Simulation summary

[r²SCAN] K2CaCdSb2 in P-4m2: a-axis length = 4.987 angstrom, c = 8.389 angstrom
[r²SCAN] orthorhombic Cd8SSe2Te5 in Pmm2: a-axis length = 4.511 angstrom, b = 18.12 angstrom, c = 6.318 angstrom
[r²SCAN] hexagonal Sb3SeZr5 in P6_3/mcm: a-axis length = 8.559 angstrom, c = 6.114 angstrom
[r²SCAN] hexagonal Ga3LaRu2 in P6/mmm, point defect Ge_Ga, 1-in-18 replacement: a-axis length = 5.523 angstrom, c = 4.057 angstrom, average distance from the dopant site to its 8 nearest neighbors = 2.665 angstrom, lattice volume change on a per-atom basis = 0.056 %
[r²SCAN] tetragonal Al5FeSc in P4/mmm, point defect Os_Fe, 1-in-4 replacement: a-axis length = 4.150 angstrom, c = 6.640 angstrom, average distance from the dopant site to its 8 nearest neighbors = 2.499 angstrom, lattice volume change on a per-atom basis = 1.714 %
[GGA-PBEsol] HfO8TiV2, film with its surfaces parallel to the (100) planes, approximately 10 Å thick, indexed in the unit cell of the ordered structure: a-axis length = 5.929 angstrom, b = 6.574 angstrom, average nearest-neighbor distance = 1.865 angstrom, separation of the outermost nuclei along the surface normal = 9.049 angstrom
[r²SCAN] hexagonal GaIrV in P-62m: a-axis length = 7.204 angstrom, c = 2.796 angstrom, ρ = 12.40 g cm⁻³, average nearest-neighbor distance = 2.572 angstrom, minimum nearest-neighbour distance = 2.537 angstrom
[r²SCAN] tetragonal As4Nb5 in I4/m, point defect Sc_Nb (12-fold site), 1-in-15 replacement: a-axis length = 9.924 angstrom, c = 3.478 angstrom, average distance from the dopant site to its 12 nearest neighbors = 2.907 angstrom, lattice volume change on a per-atom basis = 0.961 %
[r²SCAN] YSc2Al3N6 in P-3m1: a-axis length = 3.077 angstrom, c = 15.13 angstrom
[r²SCAN] AgAuCl4, Mg substituting for Ag in a sheet, 1 in 6: a-axis length = 4.109 angstrom, b = 13.04 angstrom, separation of the outermost nuclei along the surface normal = 3.232 angstrom, average distance from the dopant site to its 4 nearest neighbors = 2.514 angstrom, relative variation of the area per atom = -1.337 %
[r²SCAN] monoclinic Pt7Rh5 in C2/m: a-axis length = 11.66 angstrom, b = 3.869 angstrom, c = 8.706 angstrom
[r²SCAN] cubic K2O3Pb2 in I2_13: a-axis length = 8.448 angstrom; vs measured: a = 8.419 Å (diffraction)